Simulation summary

Within PBEsol, O6 Sn1 Sr1 Zr2 [P4/mmm, #123] is found to have a formation enthalpy of -2.87 eV per atom. rhombohedral bismuth selenide [R3̄m, #166] (under biaxial strain of +0.8% in the (0001) plane) was studied in GFN1-xTB (tight binding), where its atomic volume equals 25.8 Å³/atom. Experimentally, unstrained Bi2Se3 (R-3m) has a volume of 28.38 Å³/atom (diffraction). AgAuS [Fddd] was studied in PBE+D3(BJ), where its formation enthalpy equals -0.03 eV per atom. Within SevenNet-l3i5+D3(BJ) (machine-learned potential), Hg1 Pb1 S5 Zn3 [R3m, #160] (remark: without LO-TO splitting) is found to have a top zone-centre optical mode of 320 cm⁻¹.